Within r²SCAN, Ti5HgB8 [P-6m2, #187] is found to have a r2SCAN plasma frequency of 2.71 eV, an electrical resistivity of a square nanowire 8 nm wide at 300 K (r2SCAN) of 28.8 μΩ-cm, a r2SCAN electron-phonon resistivity at 77 K in the Ziman approximation of 2.27 μΩ-cm, a Drude relaxation time at 300 K (r2SCAN) of 32.8 fs, a phonon-limited temperature coefficient of resistivity α (r2SCAN, 300 K) of 0.422 % per K and a ratio of the largest to the smallest principal resistivity calculated with r2SCAN of 18.23.
Within r²SCAN, B8 BaO is found to have a compression modulus of 75 GPa. As measured, BaO (6-coordinated, Fm-3m) has a bulk modulus of 66.2 GPa.
γ-MoTe2 was studied in Boltzmann equation in r2SCAN+rVV10 (remark: without scattering by electrons; metallic, and in good metals electrons carry most of the heat; the lattice part leaves out scattering by electrons, so may be too high), where its κ_L,max/κ_L,min at 300 K (r2SCAN, BTE) equals 11.31, its lattice contribution to the thermal conductivity along the least conducting axis at 300 K, calculated by solving the BTE with the r²SCAN functional equals 1.10 W/m·K and its isotropic average of the lattice thermal conductivity tensor at 300 K (Boltzmann transport, r2SCAN meta-GGA) equals 7.72 W/m·K. As measured, MoTe2 (P63/mmc) has a thermal conductivity of 19 W/(m K) (single crystal, in the basal plane, 300 K, beam-offset TDTR).
Within r²SCAN, Mg3Ta2W3Au4 [P4/mmm] is found to have a D_calc of 14.26 g/cm3, an atomisation energy per atom of 5.17 eV atom⁻¹ and an electronic density of states at the Fermi level N(E_F) of 0.39 per eV per atom.
Within r2SCAN+rVV10, a (121) slab of (SF3)(BF4) [I-4, #82] (remark: perhaps lowered by a distortion) is found to have a surface energy σ of 0.09 J/m2.
Within r2SCAN+rVV10, L10 CuAu is found to have a D_calc of 15.12 g/cm3, a formation energy with respect to competing phases of -9 meV atom⁻¹, an atomisation energy per atom of 4.03 eV atom⁻¹ and an electronic density of states at the Fermi level N(E_F) of 0.28 per eV per atom. In the lab, CuAu (tetra-auricupride, P4/mmm) shows a density of 15.03 g/cm³.
Within r2SCAN+rVV10, WMoSe2S2 [Pm, #6] is found to have a D_calc of 7.20 g/cm3 and a formation energy with respect to competing phases of 21 meV atom⁻¹.
Hf3Ti [P-6m2, #187] (start: r²SCAN) was studied in G0W0 from r2SCAN, where its G0W0 quasiparticle lifetime of electrons 2 eV above the Fermi level equals 3.7 fs, its electron IMFP at 2 eV (G0W0) equals 0.8 nm, its G0W0 hole lifetime at 2 eV equals 3.1 fs, its hot-hole inelastic mean free path λ_h at 2 eV from one-shot GW equals 0.9 nm and its electron IMFP at 5 eV (G0W0) equals 0.2 nm.
MgCd3Sb2As6 [P1, #1] was studied in HSE, where its calculated energy band gap equals 1.03 eV.
CaTaSi4C2N5 [Cmc21, #36] was studied in r²SCAN, where its average volume per atom equals 11.1 A^3/atom.
Within r²SCAN, MgNbVIr3Sb3 [Cm] is found to have an average volume per atom of 19.4 A^3/atom.
Within r2SCAN+rVV10, As4S6 [Fd-3m, #227] is found to have a formation enthalpy of -0.07 eV atom⁻¹. Experimentally, As2S3 (orpiment, P21/c) has a formation enthalpy of -22.156 kcal/mol (298 K).